KICl$_{2}$ (P6$_{3}$/mmc) by HSE06 => calculated energy band gap 3.26 eV
SrBi$_{2}$S$_{6}$ (P$\bar{3}$1m), under uniaxial strain of +2% in the [1$\bar{1}$00] direction by r2SCAN+SOC => calculated energy band gap 0.21 eV
Hf$_{2}$TiS$_{6}$ (P$\bar{3}$m1), biaxially strained by +1% in the (0001) plane by DD-RSH-CAM => calculated energy band gap 1.61 eV
berndtite (SnS$_{2}$) (P$\bar{3}$m1) by r2SCANh => calculated energy band gap 2.49 eV; vs expt.: band gap 2.34 eV (indirect absorption edge at 5-300 K)
Hf$_{2}$Zr$_{2}$O (P$\bar{3}$m1) by HISS => calculated energy band gap 0.00 eV
InAlN$_{2}$ (R3m) by PBEsol => calculated energy band gap 0.81 eV; vs expt.: Al0.5In0.5N (alloy, wurtzite, P63mc): optical gap 2.56 eV (film, sputtered on sapphire, degenerate n-type 10^20-10^21 cm-3, Burstein-Moss shifted)
Al$_{3}$GaSi$_{2}$O$_{10}$ (Pnn2) by r2SCAN0 => calculated energy band gap 7.58 eV
Ge$_{3}$TeSe$_{8}$ (R$\bar{3}$m) by rVV10 => calculated energy band gap 0.00 eV
ZnS (P3m1), +2% (10$\bar{1}$0) biaxial strain, out-of-plane dimension fixed by DD-r2SCANH => calculated energy band gap 3.65 eV; vs expt.: unstrained ZnS (phase not stated): band gap 3.7 eV (bulk)
RbNiSbF$_{6}$ (P3) by PBEsol0 => calculated energy band gap 5.96 eV
BaZnSnSi$_{2}$ (I$\bar{4}$m2) by PBEsol => calculated energy band gap 0.00 eV
Ta$_{3}$As (Pm$\bar{3}$n), using the V$_{3}$As cell parameters by HSE06 => calculated energy band gap 0.00 eV
CuIn$_{2}$ (Fm$\bar{3}$m) by rMS-RPBEl => calculated energy band gap 0.00 eV
Y$_{2}$Ir$_{2}$In (Immm), biaxially strained by -1.5% in the (100) plane by HSE06 => calculated energy band gap 0.00 eV
ZnYSn$_{2}$ (P4/mmm) by HSEsol => calculated energy band gap 0.00 eV
EuAgSeF (P4/nmm), +1% uniaxial strain along [110] by HSE06 (remark: doubtful) => calculated energy band gap 1.25 eV; vs expt.: unstrained EuAgSeF (P4/nmm): band gap 2.11 eV (powder, diffuse reflectance spectroscopy)
TaVGe (Fmmm) by HSE06 => calculated energy band gap 0.00 eV
NaBaAgSnTeS$_{3}$ (P1) by SCAN => calculated energy band gap 1.55 eV
FrRb$_{2}$Ag$_{3}$Sb$_{2}$ (R$\bar{3}$m) by MS0 => calculated energy band gap 1.42 eV
H4SnN2F2 (C2/m) by r2SCAN+D3(BJ) => calculated energy band gap 3.81 eV
Hf5W (P4/mmm) by optB86b-vdW => calculated energy band gap 0.00 eV
Lu$_{2}$C$_{3}$N$_{6}$ (R32), biaxially strained by +0.75% in the (10$\bar{1}$0) plane by HISS => calculated energy band gap 5.46 eV
MgIr2In (Fm-3m) by r2SCAN+rVV10 => calculated energy band gap 0.00 eV
Ca2Zn4S2TeSe3 (C2) by r2SCAN => calculated energy band gap 1.75 eV